First-principles data

formula	space group	system	functional	volume [Å³/atom]	lab value
monoclinic HfMo$_2$IrO$_8$	C2/m	-	PET-OMat-S (machine-learned potential)	11.9	-
rhombohedral PdAu	R$\bar{3}$m	+3.6% (10$\bar{1}$0) biaxial strain	PBE	17.2	-
zinc-blende Si$_{0.5}$Ge$_{0.5}$	F$\bar{4}$3m	4 GPa	r2SCAN	20.4	-
cubic strontium zinc tungstate	Fm$\bar{3}$m	-	rev-vdW-DF2	12.7	volume 12.59 Å³/atom (diffraction)
tetragonal Pb$_2$TiSnO$_6$	P4/mmm	-	PBE	13.3	-
GeSi4C5	R3m	-	PET-OMat-S (machine-learned potential)	10.8	-
SbGa7PAs7	Cm	-	MACE-MPA-0 (machine-learned potential)	24.2	-
cubic Sr$_2$MnCoO$_6$	Fm$\bar{3}$m	-2.4% strain applied along the [110] axis	PBE	11.3	-
rhombohedral ZrW$_3$TiC$_5$	R3m	3 GPa	PBEsol	10.5	-
TiSiO4	P2	-	rigid-ion Morse (force field)	16.3	-
cubic NaFe$_4$As$_{12}$	Im$\bar{3}$	-	PBE	17.2	-
orthorhombic ordered PtGe$_{0.5}$Si$_{0.5}$	Pmc2$_1$	-2% (001) biaxial strain	MACE-MPA-0 (machine-learned potential)	15.7	-